Simulation summary

[r2SCAN+rVV10] ordered Sn0.125Ge0.875Se (Cm, monoclinic), under biaxial strain of +2.4% in the (001) plane: calculated direct band gap = 1.395 eV
[SCAN] α-Sr2VO4 (I4/mmm, tetragonal): magnetic moment = 0.14 μB/atom
[PBEsol] Ga2AlN3 (Cm), +3% uniaxial strain along [100]: distance from gallium to the furthest atom in its first coordination sphere = 1.987 angstrom, avg. transverse strain ε_T = -0.739 %
[PBE0@PBE] MgCdZn2S4 (P3m1): calculated bandgap energy = 3.31 eV
[PBEsol] C3 Ta2 W1 (C2/m, monoclinic), under biaxial strain of +1% in the (001) plane: distance from carbon to the furthest atom in its first coordination sphere = 2.242 angstrom, strain along the (001) plane normal = -0.766 %
[PET-OMAD-S (machine-learned potential)] Al3InP4 (P-43m), +1% uniaxial strain along [001] (remark: without LO-TO splitting): ω_max(Γ) = 419 cm⁻¹
[r2SCAN] palladium oxide (PdO) (P63mc, hexagonal): DOS within ~0.2 eV of E_F = 0.571 states/eV per atom, mean Fermi speed = 3.068 10⁵ m/s
[vdW-DF] B4 Co3 Fe1 Y2 (C222, orthorhombic), uniaxial strain ∥ [001]: +3.6%: DOS within ~0.2 eV of E_F = 0.415 states/eV per atom, total energy per atom referenced to zero strain = 13.04 meV per atom, uniaxial tensile stress (negative in compression) = 9.426 GPa
[PBEsol] ordered Ga0.25Al0.75N (Pm, monoclinic), 33% unlike-species pairs, Pm ordering: V/N = 10.7 A^3/atom
[PBE] Al2 As1 Ga1 Sb2 (P3m1, trigonal), under biaxial strain of +2% in the (10-10) plane (remark: without LO-TO splitting): ω_max(Γ) = 326 cm⁻¹
[r2SCAN+rVV10] SnGe4Pb (C2): DOS within ~0.4 eV of E_F = 0.256 states/eV per atom
[PW91] Si2 Ti1 V1 (Immm, orthorhombic): calculated bandgap energy = 0.00 eV
[LDA] antifluorite Be2Si, under biaxial strain of +0.5% in the (001) plane: V/N = 11.8 A^3/atom
[WC] Al3 N4 Y1 (Pm-3m, cubic): directionally averaged hole effective mass (harmonic mean) = 0.398 m_0
[PBEsol] ordered Sn0.2Si0.8C (R3m, rhombohedral), under biaxial strain of +1.5% in the (0001) plane: V/N = 11.7 A^3/atom
[PBEsol] γ-titanium aluminide (P4/mmm, tetragonal), at p = 3 GPa: V/N = 15.4 A^3/atom
[PBE] In2GaP3 (I-4m2), -3% biaxial strain in the (001) plane: V/N = 23.9 A^3/atom
[PBE] Al4 Mo3 Ti3 (Amm2, orthorhombic): calculated bandgap energy = 0.00 eV
[WC] ordered Sn0.0625Ge0.0625Si0.875 (P-42m, tetragonal) (remark: doubtful: the gap is so narrow that the bands may be inverted): CBM effective mass = 0.27 m_0
[PBE] As1 In3 P1 Sb1 (P3m1, trigonal): bulk modulus B_0 = 46 GPa
[LDA (VWN)] tin monoxide (SnO), two-dimensional crystal, uniaxial Δa/a_0 = +1.5%, with a the shortest lattice vector (remark: doubtful): directionally averaged hole effective mass (harmonic mean) = 4.070 m_0
[PBEsol] Ag1 Co1 Sn2 (P-3m1, trigonal): D_calc = 8.786 g/cm3, mean nearest-neighbour distance = 2.604 angstrom, cell parameter a = 4.056 angstrom, c = 5.361 angstrom, mean distance between the silver site and the 8 closest atoms = 2.798 angstrom
[PBEsol] ordered Sc0.25Al0.75N (P-43m, cubic): directionally averaged hole effective mass (harmonic mean) = 1.962 m_0
[PET-OMat-S (machine-learned potential)] Al1 Co3 Fe1 Pd3 (P-4m2, tetragonal) (remark: without LO-TO splitting): ω_max(Γ) = 305 cm⁻¹
[PBEsol] rock salt hafnium carbide: DOS within ~0.2 eV of E_F = 0.144 states/eV per atom, Hill shear modulus = 192.3 GPa, E_VRH = 460.8 GPa, single-crystal elastic constant C11 = 554.0 GPa, single-crystal elastic constant C12 = 105.1 GPa, single-crystal elastic constant C44 = 173.4 GPa; vs experiment: shear modulus 179 GPa (rock salt), Young's modulus 460 GPa, C11 500 GPa, C12 114 GPa (B1 NaCl, 298 K), C44 180 GPa
[PBE] ordered Hf0.2Zr0.4Ti0.4N (C2/m, monoclinic): calculated bandgap energy = 0.00 eV
[GW (G0W0 from PBE)] ordered W0.5Mo0.5Te2 (P-6m2, hexagonal): calculated bandgap energy = 1.03 eV
[rSCAN] Co1 Fe4 (R-3m, rhombohedral), under biaxial strain of -2.4% in the (0001) plane (remark: doubtful): DOS within ~0.2 eV of E_F = 1.506 states/eV per atom
[r2SCAN] CoNiSi4 (C2/m), -4.5% biaxial strain in the (010) plane: DOS within ~0.4 eV of E_F = 0.181 states/eV per atom
[rigid-ion Morse (force field)] 9R-BaGeO3 (R-3m): V/N = 13.2 A^3/atom
[PET-OMat-S (machine-learned potential)] Ni3CoAl6 (P3m1): bulk modulus B_0 = 134 GPa
[HSE06@PBE] Bi1 In1 S3, two-dimensional crystal: E_vac − E_CBM = 4.55 eV